{"compound": "ZrSeTe", "space_group": "C2/m, no. 12", "system": "uniaxially strained by +1.6% along [010]", "method": "r2SCAN+D3(BJ)", "V/N [Å3/atom]": 28.7}
{"compound": "Sr2IrAl2", "space_group": "C2/m, no. 12", "method": "HSE06", "V/N [Å3/atom]": 26.8}
{"compound": "HfTa6Nb2", "space_group": "P-3m1, no. 164", "method": "r2SCAN", "V/N [Å3/atom]": 18.5}
{"compound": "C8H10", "space_group": "Pbca, no. 61", "system": "(100)-plane biaxial strain: -4.5%", "lab value": "unstrained C8H10 (Pbca): volume 9.77 Å³/atom (150 K, diffraction)", "method": "rVV10", "remark": "doubtful: two programs disagree under rVV10", "V/N [Å3/atom]": 8.8}